DFT results

We ran PBE+D3(BJ) on AuSbAsCl in P3m1, no. 156 (at 6 gigapascals) and found that its D(E) averaged from about 0.4 eV below to about 0.4 eV above E$_F$ is 0.399 states/eV per atom. When MgMnTe$_4$ in P2$_1$/c, no. 14 is calculated with PBEsol, the D(E) averaged from about 0.4 eV below to about 0.4 eV above E$_F$ is 0.476 states/eV per atom, the spin polarization near the Fermi level is -52.36 % and the maximum spin magnetic moment on a single atom is 1.304 Bohr magnetons. When ZrTaW$_4$N$_6$ in P3m1, no. 156 (+1.5% biaxial strain parallel to (0001), zero out-of-plane strain) is calculated with PBEsol, the D(E) averaged from about 0.4 eV below to about 0.4 eV above E$_F$ is 0.447 states/eV per atom and the average in-plane stress (tensile positive) is 11.79 GPa. When unstrained CuMnSb (cubic half-Heusler, F-43m) is measured, the ordered moment is 3.9 μB (for Mn). When CuMnSb in I-4m2 (+2% uniaxial strain along [110]) is calculated with LDA, the D(E) averaged from about 0.4 eV below to about 0.4 eV above E$_F$ is 0.321 states/eV per atom and the maximum spin magnetic moment on a single atom is 4.334 Bohr magnetons. When filled skutterudite LaRu$_4$P$_{12}$ (-1.5% biaxial strain parallel to (001), zero out-of-plane strain) is calculated with PBE, the D(E) averaged from about 0.4 eV below to about 0.4 eV above E$_F$ is 0.172 states/eV per atom, the strain energy per atom is 9.049 meV/atom and the average in-plane stress (tensile positive) is -6.362 GPa. We ran r2SCAN+rVV10 on Al$_2$B$_4$N$_3$Sb$_3$ in Amm2, no. 38 and found that its D(E) averaged from about 0.4 eV below to about 0.4 eV above E$_F$ is 0.182 states/eV per atom. When HfNbC2 in R-3m is calculated with PBE, the D(E) averaged from about 0.4 eV below to about 0.4 eV above E$_F$ is 0.312 states/eV per atom and the energy per atom referenced to the P4/mmm atomic arrangement is -17.60 meV/atom. We ran r²SCAN on spinel CuV$_2$S$_4$ and found that its D(E) averaged from about 0.4 eV below to about 0.4 eV above E$_F$ is 0.596 states/eV per atom, its spin polarization near the Fermi level is 92.95 % and its maximum spin magnetic moment on a single atom is 1.528 Bohr magnetons.